With vdW-DF-cx, we obtain for Sc2N (space group R-3m) a density of states within about 0.2 eV of the Fermi level of 0.836 states/eV per atom and an energy relative to the P63mc structure of 3.84 meV/atom.
Calculations on Ba2MgPd (space group R3m) with GGA-PBEsol yield a bulk modulus of 17 GPa.
With vdW-DF3-opt2, we obtain for Rb2Ag2SeTe (space group P-6m2) (-1% biaxial strain parallel to (10-10)) a volume of 31.1 Å³ per atom.
With mBEEF, we obtain for MoGeSi (space group C2/c) (at the lattice parameters of TiGeSi) a density of states within about 0.2 eV of the Fermi level of 0.158 states/eV per atom.
Calculations on In4GaN5 (space group Imm2) with GGA-PBEsol (remark: without LO-TO splitting) yield a top optical phonon of 617 cm⁻¹.
Calculations on Sr2NbO4 (space group I4/mmm) (at 20 GPa) with r²SCAN (remark: without LO-TO splitting) yield a top optical phonon of 792 cm⁻¹.
With PET-OMat-S (machine-learned potential), we obtain for EuC2 (europium dicarbide) (space group I4/mmm) (+1% biaxial strain parallel to (001)) a volume of 17.0 Å³ per atom. In experiments on unstrained EuC2 (C2/c), the volume is 18.70 Å³/atom (298 K, diffraction).
Calculations on BiNbO4 (bismuth niobate) (space group P2/c) with r²SCAN yield a mean distance from Nb to its 6 nearest neighbours of 2.020 Å.
With SCAN+rVV10, we obtain for BaSrAu4O4 (space group I-4m2) a hole mass (harmonic mean over directions) of 0.350 m_e.
With HSE06, we obtain for TiSnO4 (space group Cmmm) (at the lattice parameters of HfSnO4) a calculated band gap of 2.96 eV.
Calculations on HfIr2Ga (space group I4/mmm) with HSE06 (remark: without LO-TO splitting) yield a top optical phonon of 201 cm⁻¹.
Calculations on P2Sb2S3 (space group R-3m) with rVV10 yield a density of 4.289 g/cm³, a mean distance to the nearest neighbour of 2.671 Å, a lattice constant a of 3.481 Å, a lattice constant c of 44.45 Å and a mean distance from the P site to its 6 nearest neighbours of 2.508 Å.